stibiotantalite (TaSbO$_4$); r2SCAN; average volume per atom: 14 Å³ per atom; vs expt.: TaSbO4 (Pnna): volume = 13.37 Å³/atom (diffraction)
CsVF$_6$ (space group #148); r2SCAN+rVV10; mean refractive index change per unit pressure: 30.54 10⁻³ per GPa; maximum M$_2$ (longitudinal acoustic mode): 28.62 10⁻¹⁵ s³/kg; max. Brillouin FOM (n⁷p²/ρv): 282 10⁻⁹ m² s/kg
NbO$_2$Br (space group #11); r2SCAN+rVV10; average volume per atom: 17 Å³ per atom
Y$_4$NiZn$_3$ (space group #229); r2SCAN; ⟨σ$_{abs}$⟩/V over the 700–1350 nm band for a small sphere in H₂O: 8.9 μm² per μm³; ⟨σ$_{abs}$⟩/V over the 400–700 nm band for a small sphere in H₂O: 18.3 μm² per μm³
chalcopyrite ZnGeP$_2$ (space group #122); r2SCAN; max(⟨m$_e$*⟩, ⟨m$_h$*⟩): 0.41 m_e
Zn3F7 (space group Pmmm); r2SCAN+rVV10; net spin moment: 0.0 μ_B/atom
Cs2BaF4 (space group I-42d); r2SCAN, of the electrons alone, at long wavelengths; real part of the refractive index: 1.567; birefringence magnitude: 0.017
Ge$_2$HBr·2H$_2$O (space group #8); HSE06; calculated energy band gap: 1.4 eV